the scandium indium aluminum nitride ScInAl2N4 (P-4m2) (under biaxial strain of +2.4% in the (001) plane) was studied in HSEsol, where its calculated band gap equals 3.0 eV.
palladium silicide (Pd2Si) (Immm) was studied in HSE06 hybrid DFT (remark: without LO-TO splitting), where its maximum zone-center phonon frequency (no LO-TO splitting) equals 302 cm⁻¹.
BeCd3S2Se2 (R3m) (+0.5% biaxial strain in the (10-10) plane) was studied in RS-DDH, where its calculated band gap equals 1.9 eV.
ordered Sc0.75Al0.25N (Pm-3m) (pressure: 15 GPa) was studied in PBE0, where its calculated smallest direct gap equals 1.998 eV.
Within HSE12, AlInCuLiTe4 (I-4) is found to have a calculated band gap of 2.5 eV.
Within MACE-MPA-0 (machine-learned potential), Ge4MgSSe4 (R3m) is found to have a cell volume per atom of 22 Å3/atom.
the Sr-In compound SrIn4 (I4/mmm) was studied in PET-MAD-S 1.6 (machine-learned potential), where its lowest zone-center optical phonon frequency (negative if imaginary) equals 15.14 cm⁻¹.
Within PET-MAD-S 1.6 (machine-learned potential), the barium palladium germanide Ba2PdGe (Amm2) is found to have a heat of formation of -0.7 eV per atom.
Within WC, Zn2Na2PAs (P-6m2) (remark: doubtful) is found to have a hole effective mass (harmonic mean over directions) of 0.129 m₀.
Within PBEsol on HSE06 bands+SOC, 2H-MoTe2 (P63/mmc) is found to have an average μ_h normal to the stress axis at room temperature of 116.3 cm²/Vs.
Within LAK, Tl4CdSb4Se (R3m) is found to have a calculated band gap of 0.0 eV.
Within PET-OMAD-S (machine-learned potential), the Ca-Rh-Ag compound Ca2Rh2Ag (Immm) is found to have a heat of formation of -0.2 eV per atom.
CsCl-type LiPd (Pm-3m) was studied in optB88-vdW, where its cell volume per atom equals 13 Å3/atom. Experiment gives it a volume of 13.19 Å³/atom (diffraction).
the Ti-W-Zn compound Ti2WZn (Fm-3m) was studied in vdW-DF2, where its electronic DOS in a window of about ±0.2 eV centered on the Fermi energy equals 1.059 states/eV per atom and its average electron speed at the Fermi level equals 2.775 10⁵ m/s.
the La-Pd-Ga compound LaPdGa3 (I4mm) was studied in SOGGA, where its calculated band gap equals 0.0 eV.
Within BLYP, the V-Al-Zn compound V2AlZn5 (C222) is found to have an electronic DOS in a window of about ±0.4 eV centered on the Fermi energy of 0.690 states/eV per atom, a near-E_F spin polarization of -7.76 % and a highest spin magnetic moment among all atomic sites of 2.039 μ_B.
B11 TiAg (P4/nmm) (+0.8% uniaxial strain along [110]) was studied in r2SCAN meta-GGA, where its electronic DOS in a window of about ±0.2 eV centered on the Fermi energy equals 0.395 states/eV per atom, its average electron speed at the Fermi level equals 4.490 10⁵ m/s, its strain energy equals 0.205 meV per atom and its uniaxial stress (tension positive) equals 0.550 GPa.
Cs2K2ZnBi2 (R-3m) was studied in SevenNet-0 (machine-learned potential), where its cell volume per atom equals 53 Å3/atom.
the Hf-Nb-Mo compound HfNb2Mo3 (Amm2) (using the TiNb2Mo3 cell parameters) was studied in DFT (PBEsol), where its intrinsic resistivity at 300 K equals 11 μΩ·cm.
the Sr-Mg-Pd compound SrMg2Pd (R3m) was studied in DFT (PBEsol), where its second-order elastic constant C13 equals 21.76 GPa, its second-order elastic constant C33 equals 40.43 GPa, its second-order elastic constant C44 equals 15.32 GPa, its direction-averaged Drude plasma frequency equals 5.146 eV, its ab-plane unscreened plasma frequency equals 5.593 eV and its c-axis Drude plasma frequency equals 4.108 eV.
Within DFT-LDA, TaAsO5 (P4/nmm) (remark: doubtful) is found to have a hole effective mass (harmonic mean over directions) of 2.563 m₀.
ordered Cd0.6Zn0.4Te (I-4m2) was studied in HSE06 hybrid DFT, where its calculated smallest direct gap equals 1.668 eV. When Cd0.6Zn0.4Te (alloy, F-43m) is measured, the band gap is 1.84 eV (film, 4.5 K, exciton photoluminescence plus binding energy).
Zr2TiAl (Fm-3m) was studied in DFT (PBEsol), where its net magnetic moment μ equals 0.4 Bohr magnetons per atom.
AuInPd2 (P4/mmm) was studied in DFT (PBEsol), where its heat of formation equals -0.4 eV per atom.
3R-tungsten diselenide (+1% equibiaxial strain in (0001), other strain components zero) was studied in RS-DDH, where its calculated band gap equals 1.4 eV. Measurements on unstrained WSe2 (layered bulk crystal, P63/mmc) find a band gap of 1.32 eV (scanning tunnelling spectroscopy).
AuAgBr2Cl2 (P-1) (under biaxial strain of -4.5% in the (001) plane) was studied in PET-MAD-S 1.6+D3(BJ) (machine-learned potential), where its cell volume per atom equals 25 Å3/atom.
Within GFN1-xTB (tight binding), B2PN (P-4m2) is found to have an electron effective mass of 0.63 m₀.
barium cyanamide (BaCN2) (R-3m) (under biaxial strain of +1% in the (0001) plane) was studied in G0W0+BSE, where its binding energy of the first direct exciton equals 1.356 eV, its energy of the lowest optically active exciton equals 4.944 eV and its refractive index at λ = 589 nm from the Bethe–Salpeter equation equals 1.869.
Within r2SCAN meta-GGA, Li6ZrSn (Amm2) (on the lattice of Mg6ZrSn) is found to have a mean nearest-neighbour distance of 3.022 Å and an average nearest-neighbor distance at the 12-coordinate Li site of 3.162 Å.
Within MACE-MPA-0 (machine-learned potential), YScCu (P4/nmm) (remark: without LO-TO splitting) is found to have a maximum zone-center phonon frequency (no LO-TO splitting) of 203 cm⁻¹.
Within r2SCAN meta-GGA, the potassium tantalum oxide K7TaO6 (R3) is found to have a cell volume per atom of 18 Å3/atom.
Within PET-OMat-S (machine-learned potential), MgLaZn2In (I-4m2) (remark: without LO-TO splitting) is found to have a maximum zone-center phonon frequency (no LO-TO splitting) of 227 cm⁻¹.